crystal, space group, case, theory, result, measured
ScGe2SbTe5, P3m1, -, evGW0@r²SCAN, theoretical smallest direct gap 0.590 eV, -
ZnInPSe, R3m, -, HSE06, theoretical smallest direct gap 1.722 eV; hole mass (harmonic mean over directions) 0.238 m_e, -
MgAl2TiO6, P-3m1, at the lattice parameters of MgAl2ZrO6, HSEsol, theoretical smallest direct gap 1.396 eV, -
Ga3AlSb4, Amm2, -, B3LYP, theoretical smallest direct gap 1.174 eV, -
tetragonal zircon BiVO4, I41/amd, -, PBEsol, theoretical smallest direct gap 2.589 eV, -
Sr2ZrTiN4, P4mm, -, PBEsol, theoretical smallest direct gap 0.797 eV, -
MgCd3Te4, I-42m, -0.75% biaxial strain parallel to (110), PBEsol+D3(BJ), theoretical smallest direct gap 1.091 eV, -
Ag2ZnSiSe2Te2, C2, uniaxial [100] strain of -2%, r2SCAN, theoretical smallest direct gap 0.710 eV, -
Hf2SnS4Se2, P3m1, at 0.5 GPa, r²SCAN+D3(BJ), theoretical smallest direct gap 1.630 eV, -
Pb3Te2Br2, C2/m, -1.5% biaxial strain parallel to (001), HSE06, theoretical smallest direct gap 1.664 eV; median energy of the optical transitions 3.545 eV, -
PdSiS, Pca21, -, HSE06, theoretical smallest direct gap 1.379 eV; hole mass (harmonic mean over directions) 0.384 m_e, -
C18H10S4, P-1, at a pressure of 8 GPa, LDA, theoretical smallest direct gap 0.542 eV, -
C2I4O2Pt2, C2/c, -0.75% biaxial strain parallel to (001), r²SCANh, theoretical smallest direct gap 2.500 eV, -
strontium indate (SrIn2O4), I4/mmm, -, rev-vdW-DF2, theoretical smallest direct gap 0.953 eV, "SrIn2O4 (orthorhombic, Pnma): band gap = 3.8 eV (powder, UV-vis diffuse reflectance)"
SrCaZnS3, Cmcm, -, HLE16, theoretical smallest direct gap 3.613 eV, -
Sr2ZnPBi, Cmc21, at a pressure of 4 GPa, HSE12, theoretical smallest direct gap 0.626 eV, -